Compound, Space group, Case, experiment, Functional, Remark, Result
LaNbC2, R-3m, -, -, PBEsol, -, D(EF) 0.258 states/eV per atom; average vF 4.467 10⁵ m/s
Sc2SSeTe, -, two-dimensional structure, -, PBE, -, mh* (harmonic average over directions) 0.186 mₑ
Si5C3, "R3m, #160", at a pressure of 3 GPa, -, GFN1-xTB (tight binding), doubtful: it relaxed to a cell whose proportions differ from the given one's by over 8%, N(E) within ~0.2 eV of EF 0.306 states/eV per atom
SnZrO4, "Cmmm, #65", -, -, PBE, without LO-TO splitting, highest Γ-point phonon frequency 722 cm⁻¹
Zn2Na, "P6/mmm, #191", -, -, revPBE, -, c13 25.27 GPa; c33 45.15 GPa; c44 22.46 GPa; polycrystalline Poisson's ratio ν (Hill average) 0.237; longitudinal sound speed in the polycrystalline material 3.963 km s⁻¹; aggregate shear-wave velocity VS 2.326 km s⁻¹
CdZn3Se4, P-43m, "+1.6% biaxial strain in the (001) plane, other dimensions held", -, Stillinger-Weber (force field), -, strain-induced change in total energy 5.593 meV atom⁻¹; mean in-plane stress σ∥ (positive = tensile) 2.276 GPa
InAlN2, Pmn21, at 1.5 GPa, "Al0.5In0.5N (alloy, wurtzite, P63mc): optical gap 2.56 eV (film, sputtered on sapphire, degenerate n-type 10^20-10^21 cm-3, Burstein-Moss shifted)", LAK, -, calculated energy band gap 1.73 eV
NiCoFe6, "Amm2, #38", -, -, PET-OMat-S (machine-learned potential), -, V/N 11.5 A^3/atom
Al2CuIrSc4, "R-3m, #166", -0.5% biaxial strain parallel to (0001), -, SevenNet-0 (machine-learned potential), -, strain-induced change in total energy 0.372 meV atom⁻¹; mean in-plane stress σ∥ (positive = tensile) -0.653 GPa
AlGa2P3, "I-4m2, #119", +2% biaxial strain parallel to (110), -, PBE, -, calculated energy band gap 1.37 eV
Ag5CdPb2, Pmm2, -, -, r2SCAN, -, calculated energy band gap 0.00 eV
manganosite (manganese monoxide), -, -, "ordered moment 4.55 μB (rhombohedrally distorted rocksalt, antiferromagnetic, for Mn, 7.7 K, neutron powder diffraction)", LAK, not the ground state, maximum local spin moment 4.549 μB
L12 Rh3Ta, -, -, -, PBEsol, -, c44 209.9 GPa; polycrystalline Poisson's ratio ν (Hill average) 0.258; longitudinal sound speed in the polycrystalline material 6.029 km s⁻¹; aggregate shear-wave velocity VS 3.445 km s⁻¹; Debye temperature from elastic constants 470.4 K
zinc-blende GaSb, F-43m, -, "highest zone-centre phonon 226 cm⁻¹ (by Raman scattering, on a bulk sample)", PET-OMat-S+D3(BJ) (machine-learned potential), without LO-TO splitting, highest Γ-point phonon frequency 222 cm⁻¹
Ti2CaPbO6, "I-42m, #121", -, -, WC, doubtful, mh* (harmonic average over directions) 1.199 mₑ
scheelite zirconium germanate, -, +2.4% biaxial strain parallel to (110), -, HSE06@PBE, -, calculated energy band gap 5.75 eV
ordered Sn0.25Ge0.25Si0.5O2, "Cmm2, #35", -, -, PBEsol, -, calculated energy band gap 2.42 eV
ordered SnS1.5Se0.5, "P21/m, #11", -, -, PBE+D3(BJ), -, total energy with respect to the P2/m-ordered phase -1.197 meV atom⁻¹
ordered Mg0.5Zn0.5O, "R-3m, #166", uniaxial [0001] strain of -2.25%, -, PBEsol, without LO-TO splitting, highest Γ-point phonon frequency 542 cm⁻¹
WTa2C3, "C2/m, #12", -0.5% biaxial strain parallel to (001), -, PBEsol, -, calculated energy band gap 0.00 eV
TaNiAl2, I4/mmm, at 6 GPa, -, PBEsol, -, V/N 14.0 A^3/atom
Au5Rb, "P6/mmm, #191", -, volume 21.29 Å³/atom (diffraction), r2SCAN, -, V/N 22.0 A^3/atom
HfZrPbBaO6, "Pmm2, #25", in the unit cell of BaPbZrTiO6, -, HSEsol, -, calculated energy band gap 4.62 eV
ordered Zr0.5Ti0.5Ge, "Amm2, #38", -2% biaxial strain parallel to (001), -, LDA, -, cell length a 7.285 Å; b-axis lattice constant 3.703 Å; cell parameter along the c axis 4.846 Å; volumetric mass density 7.224 g/cc; average distance from each atom to its closest neighbor 2.571 Å; minimum distance from Zr to its nearest neighbors 2.680 Å